Simulation summary

Task: estimate the r²SCAN+D3(BJ) result for beta-krypton(II) fluoride [P42/mnm, No. 136] (remark: doubtful).
Answer: lattice constant c 5.809 Å
In experiments on it, a = 4.585, c = 5.827 Å (193 K).

Task: estimate the HISS result for LaFeO3 [P4/mbm].
Answer: net moment 1.00 μB/atom
Measurements on LaFeO3 (orthorhombic perovskite, Pnma) find a saturation moment per atom of 0.0088 μB (single crystal, in a saturating field, weak ferromagnetic moment of canted antiferromagnet).

Q: What does DFT-HSE06 give for Mg6Te5Se [C2/m, No. 12]?
A: The elastic Debye temperature is 305.0 K.

Task: estimate the DFT-r2SCAN result for AgCu2GaTe4 [I-42m, No. 121] (+1% equibiaxial strain in (001)).
Answer: density of states within about 0.2 eV of the Fermi level 0.597 states/eV per atom, energy relative to the unstrained cell 0.720 meV/atom and mean in-plane stress, positive in tension 0.462 GPa

Q: What does rev-vdW-DF2 give for Sn2BiNbO6 [R3, No. 146]?
A: The volume is 17.8 Å³/atom.

Q: What does DFT-r2SCAN give for TaAu5 [Cmmm]?
A: The energy of formation is 0.07 eV/atom.

Q: What does r²SCAN+D4 give for SbCl5 [P63/mmc] (at 1.5 GPa)?
A: The volume is 28.2 Å³/atom.
In experiments on SbCl5 (P63/mmc) at ambient pressure, the volume is 31.50 Å³/atom (diffraction).

Task: estimate the MS-PBEl result for C7Si5 [Pm, No. 6].
Answer: density of states within about 0.4 eV of the Fermi level 0.141 states/eV per atom

Task: estimate the PET-OMat-S (machine-learned potential) result for Ti6Ga2C [Fm-3m, No. 225].
Answer: volume 15.2 Å³/atom

Task: estimate the PET-OMat-S (machine-learned potential) result for ZrSn5N8 [R-3m, No. 166] (remark: without LO-TO splitting).
Answer: top optical phonon 707 cm-1

Q: What does DFT-r2SCAN give for AlRuO3 [Pm-3m, No. 221] (remark: doubtful)?
A: The density of states within about 0.2 eV of the Fermi level is 0.740 states/eV per atom.

Q: What does DFT-PBEsol give for B2 plutonium selenide?
A: The volume is 21.7 Å³/atom.
As measured, PuSe (Fm-3m) has a volume of 24.05 Å³/atom (diffraction).